Simulation summary

Crystal; Space group; Case; expt.; Method; Volume [A^3/atom]
La6OsGa2; Immm; -; -; DFT-r2SCAN; 30.4
SrAu₃Ga₂; P6/mmm, no. 191; -; -; DFT-r2SCAN; 20.7
SrLaFe2O6; P321; -; -; r2SCAN+U; 11.8
Si₃O₄Br₂Cl₂; I4₁, no. 80; -; -; DFT-r2SCAN; 29.3
PrRu3B2; P6/mmm; -; volume = 13.38 Å³/atom (diffraction); DFT-PBE; 13.7
Ni₄BP; P2₁/m, no. 11; -; -; DFT-r2SCAN; 9.7
Ba₂Sn₃O₇(OH)₂; P-1, no. 2; -; -; r2SCAN+rVV10; 13.1
CsMnTe2; I-4m2; -; -; r2SCAN+rVV10; 36.8
Eu₂SeF₂; P-3m1, no. 164; -; -; DFT-r2SCAN; 21.2
Hf2TcOs; Fm-3m; -; -; DFT-r2SCAN; 17.0
SnGe₂P₄; I-4, no. 82; -; -; DFT-r2SCAN; 22.3
NaBaPdS₇; C2/m, no. 12; treated as non-magnetic; -; r2SCAN+rVV10; 23.4